Computed values

With HSE03, we obtain for ordered BaZr$_{0.5}$Ti$_{0.5}$O$_{3}$ (space group P4/mmm, no. 123) (+3.6% shear strain between [100] and [001]) a calculated electronic band gap of 3.01 eV. Experimentally, unstrained BaZr0.5Ti0.5O3 (alloy, Pm-3m) has a band gap of 3.3 eV (diffuse reflectance).

With DFT-PBE, we obtain for Pb$_{2}$ZnSTe$_{2}$ (space group P3m1, no. 156) a mass density of 5.889 g cm⁻³, a mean NN distance of 2.800 Å, a cell length a of 4.156 Å, a length of lattice vector c of 14.46 Å and a ⟨d⟩ from the Pb site to its 4 NNs of 3.191 Å.